CsNiCl3 (P63/mmc): calculated and measured properties

### C13
| source | value | notes |
|---|---|---|
| r2SCAN+U+rVV10 | 8.5 GPa | calculated |
| DFT-PBE | 5.91 GPa | calculated |
| PET-OMat-S (machine-learned potential) | 6.64 GPa | calculated |
| r2SCAN+rVV10 | 9.27 GPa | calculated |
| measured | 10 GPa | 295 K, ultrasonic phase comparison |

### Lattice constant a
| source | value | notes |
|---|---|---|
| DFT-r2SCAN | 7.222 Å | calculated |
| DFT-PBE | 7.363 Å | calculated |
| DFT-PBEsol | 7.094 Å | calculated |
| measured | 7.119 Å | 100 K, diffraction |

### Volume
| source | value | notes |
|---|---|---|
| r2SCAN+U | 27.07 Å³/atom | calculated |
| DFT-HSE06 | 27.92 Å³/atom | calculated |
| MACE-MPA-0+D3(BJ) (machine-learned potential) | 26.76 Å³/atom | calculated |
| r2SCAN+U+rVV10 | 25.92 Å³/atom | calculated |
| PBEsol+U | 25.66 Å³/atom | calculated |
| PET-OMat-S (machine-learned potential) | 27.74 Å³/atom | calculated |
| DFT-PBEsol | 25.42 Å³/atom | calculated |
| DFT-PBE | 28.23 Å³/atom | calculated |
| r2SCAN+rVV10 | 25.71 Å³/atom | calculated |
| DFT-r2SCAN | 26.88 Å³/atom | calculated |
| vdW-DF-cx | 25.56 Å³/atom | calculated |
| MACE-MPA-0 (machine-learned potential) | 28.26 Å³/atom | calculated |
| measured | 25.93 Å³/atom | 100 K, diffraction |

### Band gap
| source | value | notes |
|---|---|---|
| DFT-r2SCAN | 2.27 eV | calculated |
| rev-vdW-DF2+U | 3.03 eV | calculated |
| PBE+U | 3.41 eV | calculated |
| TPSS | 1.55 eV | calculated |
| DFT-HSE06 | 4.47 eV | calculated |
| r2SCAN+U+rVV10 | 3.41 eV | calculated |
| DFT-PBEsol | 0.87 eV | calculated |
| vdW-DF-cx | 0.93 eV | calculated |
| vdW-DF2 | 1.17 eV | calculated |
| DFT-PBE | 1.27 eV | calculated |
| HSEsol | 3.88 eV | calculated |
| r2SCAN+rVV10 | 2.28 eV | calculated |
| r2SCANh | 3.66 eV | calculated |
| DFT (LDA) | 0.70 eV | calculated |
| measured | 3.51 eV | optical gap, powder, diffuse reflectance |

### C11
| source | value | notes |
|---|---|---|
| r2SCAN+U+rVV10 | 39.3 GPa | calculated |
| PET-OMat-S (machine-learned potential) | 26.69 GPa | calculated |
| r2SCAN+rVV10 | 39.57 GPa | calculated |
| DFT-PBE | 23.84 GPa | calculated |
| measured | 37.7 GPa | 295 K, Brillouin scattering |
| measured | 35.8 GPa | 295 K, ultrasonic phase comparison |

### Curie-Weiss temperature
| source | value | notes |
|---|---|---|
| r2SCAN+U+rVV10 | -18 K | calculated |
| measured | -69 K | magnetic susceptibility |

### Bulk modulus
| source | value | notes |
|---|---|---|
| r2SCAN+U | 19 GPa | calculated |
| r2SCAN+rVV10 | 22.8 GPa | calculated |
| DFT-PBE | 14.75 GPa | calculated |
| r2SCAN+U+rVV10 | 22.6 GPa | calculated |
| PET-OMat-S (machine-learned potential) | 15.99 GPa | calculated |
| measured | 22 GPa | 295 K, from ultrasonic elastic constants |

### Highest zone-center phonon (calculated without LO-TO splitting)
| source | value | notes |
|---|---|---|
| r2SCAN+U+rVV10 | 284 cm⁻¹ | calculated |
| measured | 258.1 cm⁻¹ | powder, Raman at room temperature |

### Lattice constant c
| source | value | notes |
|---|---|---|
| DFT-r2SCAN | 5.931 Å | calculated |
| DFT-PBEsol | 5.844 Å | calculated |
| DFT-PBE | 6.013 Å | calculated |
| measured | 5.909 Å | 100 K, diffraction |

### C44
| source | value | notes |
|---|---|---|
| r2SCAN+U+rVV10 | 8.1 GPa | calculated |
| PET-OMat-S (machine-learned potential) | 2.67 GPa | calculated |
| DFT-PBE | 3.26 GPa | calculated |
| r2SCAN+rVV10 | 8.28 GPa | calculated |
| measured | 6 GPa | 295 K, ultrasonic phase comparison |